{"formula": "Cd5HgSe6", "sg": "Cm", "case": "+2.4% uniaxial strain along [100]", "xc": "SevenNet-l3i5+D3(BJ) (machine-learned potential)", "atomic volume [Å³/atom]": 29}
{"formula": "Sb2S3", "sg": "C2/m", "xc": "PET-OMat-S+D3(BJ) (machine-learned potential)", "atomic volume [Å³/atom]": 24, "observed": "Sb2S3 (Pnma): volume = 24.38 Å³/atom (293 K, diffraction)"}
{"formula": "WBiI", "sg": "P-6m2", "xc": "rev-vdW-DF2", "atomic volume [Å³/atom]": 25}
{"formula": "TaWC2", "sg": "P-3m1", "xc": "r2SCAN", "atomic volume [Å³/atom]": 11}
{"formula": "Pb2ZrTiO6", "sg": "Pmm2", "xc": "MACE-MPA-0+D3(BJ) (machine-learned potential)", "atomic volume [Å³/atom]": 14}
{"formula": "In2GaTe2Se", "sg": "P3m1", "case": "-1.5% biaxial strain in the (0001) plane", "xc": "PET-OMAD-S (machine-learned potential)", "atomic volume [Å³/atom]": 26}
{"formula": "2H-SiC", "case": "at 10 GPa", "xc": "optB88-vdW", "atomic volume [Å³/atom]": 10, "observed": "SiC (P63mc) at ambient pressure: volume = 10.34 Å³/atom (diffraction)"}
{"formula": "hexagonal YGaO3", "sg": "P63cm", "xc": "PBEsol", "atomic volume [Å³/atom]": 12}
{"formula": "cubic perovskite CsZnF3", "xc": "PBEsol", "atomic volume [Å³/atom]": 15}
{"formula": "ZnPtF6", "sg": "R-3", "xc": "vdW-DF-cx", "atomic volume [Å³/atom]": 12, "observed": "volume = 12.37 Å³/atom (diffraction)"}
{"formula": "LiLaSb2", "sg": "P4/nmm", "case": "(001) biaxial strain, ε = -0.75%", "xc": "PET-MAD-S 1.6 (machine-learned potential)", "atomic volume [Å³/atom]": 27}
{"formula": "Zn3Cu3Si2", "sg": "Pmmm", "case": "at 8 GPa", "xc": "LDA", "atomic volume [Å³/atom]": 12}